Simulation summary

* orthorhombic strontium trisulfide (SrS<sub>3</sub>) [Aea2, orthorhombic], (100)-oriented surface, 6.7 Å thick film: HISS ionization potential 5.67 eV
* tetragonal BaLaS<sub>2</sub>F [P4/nmm, tetragonal]: DFT-PBEsol mean atomic volume 25.1 Å3/atom
* TaPd2 [Immm], Pt substituting for Pd, 1 in 18: DFT (r2SCAN) ΔE<sub>sub</sub> -0.62 eV
* tetragonal HfTiMoCu [P4mm, tetragonal], Mo<sub>Hf</sub><sup>0</sup>, 32-atom host supercell, chemical potentials taken from the elemental phases: optPBE-vdW (remark: doubtful: it includes the strain energy of another functional's geometry) defect formation enthalpy ΔH<sub>f</sub> 0.57 eV
* Zr6N6TeS2 [P-31m]: DFT (LDA) (remark: doubtful: the gap is so narrow that the bands may be inverted) reciprocal of the direction-averaged inverse hole effective mass 0.426 m_0
* (110) tetragonal IrAu<sub>8</sub> surface [I4/mmm, tetragonal], 18.2 Å thick film: DFT (r2SCAN) mean nearest-neighbour (NN) spacing 2.838 Å, slab thickness between the outermost nuclei 16.22 Å, minimum atomic pair distance r<sub>min</sub> 2.812 Å
* CoGe [Pnma], (001) surface, 9.1 Å film: HISS density of states within about 0.2 eV of the Fermi energy 0.360 states/eV per atom
* (101) tetragonal Ti<sub>2</sub>Ru<sub>3</sub>Al surface [P4/mmm, tetragonal], 8.6 Å thick film: LDA (VWN) density of states within about 0.2 eV of the Fermi energy 0.500 states/eV per atom
* InAlSbAs [P3m1], (11-20) surface, 13.0 Å film: PET-MAD-S 1.6+D3(BJ) (machine-learned potential) surface energy σ 0.66 J/m^2
* La2Au4GaSi3 [P-4m2]: optB86b-vdW density of states within about 0.4 eV of the Fermi energy 0.374 states/eV per atom
* Nb4GaC2P [P-6m2], neutral Nb interstitial, 32-atom cell: HSE12 density of states within about 0.4 eV of the Fermi energy 0.250 states/eV per atom
* trigonal BaAlAsPO<sub>8</sub> [P3m1, trigonal]: DFT (r2SCAN) bulk modulus B 78 GPa
* L21 TaCo<sub>2</sub>Al, Na<sub>Ta</sub>, 1 in every 8 substituted: MS-PBEl (remark: doubtful: it includes the strain energy of another functional's geometry) ΔE<sub>sub</sub> 3.52 eV
* (100) tetragonal Cu<sub>2</sub>AlBS<sub>4</sub> surface [I-4, tetragonal], 10.1 Å thick film: PET-MAD-S 1.6 (machine-learned potential) surface energy σ 1.15 J/m^2
* (101) tetragonal Ca<sub>3</sub>Ga<sub>2</sub>O<sub>6</sub> surface [I4/mmm, tetragonal], 7.4 Å thick film: DFT (r2SCAN) electron affinity (EA) 3.10 eV
* Ir6CoGa5 [Immm]: DFT-PBEsol mean atomic volume 13.5 Å3/atom
* (100) monoclinic Ti<sub>2</sub>Pt<sub>3</sub>Zn surface [C2/m, monoclinic], 12.3 Å thick film: DFT (r2SCAN) magnetization M 0.10 μB per atom
* orthorhombic NbRu<sub>2</sub>NiAl<sub>2</sub> [Amm2, orthorhombic]: PET-OMat-S (machine-learned potential) bulk modulus B 195 GPa
* monoclinic Sn<sub>2</sub>Ge<sub>2</sub>S<sub>3</sub>Se<sub>5</sub> [Pm, monoclinic], 2D slab, 2 ML: MVS (remark: doubtful) ionization potential 6.77 eV
* trigonal Cs<sub>2</sub>SiH<sub>6</sub> [P-3m1, trigonal]: DFT-PBEsol mean atomic volume 15.1 Å3/atom
* monoclinic Ti<sub>10</sub>AuSb<sub>5</sub> [C2, monoclinic], Va<sub>Sb</sub><sup>0</sup> (next to 10 Ti), 32-atom host supercell, chemical potentials taken from the elemental phases: PET-MAD-S 1.6 (machine-learned potential) defect formation enthalpy ΔH<sub>f</sub> 4.06 eV
* tetragonal CdHgZn<sub>2</sub>S<sub>4</sub> [P-42m, tetragonal], Al<sub>Zn</sub>, 1 in every 8 substituted: DFT (r2SCAN) ΔE<sub>sub</sub> 0.20 eV
* (010) orthorhombic Ba<sub>2</sub>In surface [Pnma, orthorhombic], 11.7 Å thick film: r2SCAN-L theoretical VBM–CBM gap 0.00 eV
* orthorhombic TiCoSn [Pnma, orthorhombic]: DFT-PBEsol mean atomic volume 16.5 Å3/atom; vs observed: TiCoSn (F-43m): volume = 18.08 Å³/atom (diffraction)
* hexagonal YNi<sub>2</sub>Al<sub>3</sub> [P6/mmm, hexagonal]: mBEEF density of states within about 0.4 eV of the Fermi energy 0.445 states/eV per atom
* (100) monoclinic ordered HgS<sub>0.6</sub>Se<sub>0.4</sub> surface [C2, monoclinic], 9.5 Å thick film: DFT (r2SCAN) (remark: doubtful: it includes the strain energy of another functional's geometry) surface energy σ 0.27 J/m^2
* orthorhombic ZrFe<sub>4</sub>SiGe [Cmmm, orthorhombic]: HISS (remark: doubtful) mean atomic volume 14.4 Å3/atom
* (001) orthorhombic La<sub>3</sub>Ni<sub>3</sub>Ge<sub>2</sub> surface [Cmcm, orthorhombic], 7.9 Å thick film: BEEF-vdW theoretical VBM–CBM gap 0.00 eV
* tetragonal Sc<sub>5</sub>As<sub>4</sub>Se [I4/m, tetragonal], Va<sub>Sc</sub><sup>0</sup> (next to 5 As and 1 Se), 30-atom host supercell, chemical potentials taken from the elemental phases: DFT-PBEsol defect formation enthalpy ΔH<sub>f</sub> 4.26 eV
* (110) monoclinic In<sub>2</sub>V<sub>2</sub>O<sub>7</sub> surface [C2/m, monoclinic], 5.1 Å thick film: vdW-DF-cx E<sub>vac</sub> − E<sub>F</sub> 5.24 eV
* (110) monoclinic Fe<sub>5</sub>Ga surface [C2/m, monoclinic], 10.4 Å thick film: MACE-MPA-0 (machine-learned potential) surface energy σ 2.48 J/m^2
* IrNiSi [F-43m], Zn substituting for Si, 1 in 8: hybrid DFT (HSE06) density of states within about 0.4 eV of the Fermi energy 0.377 states/eV per atom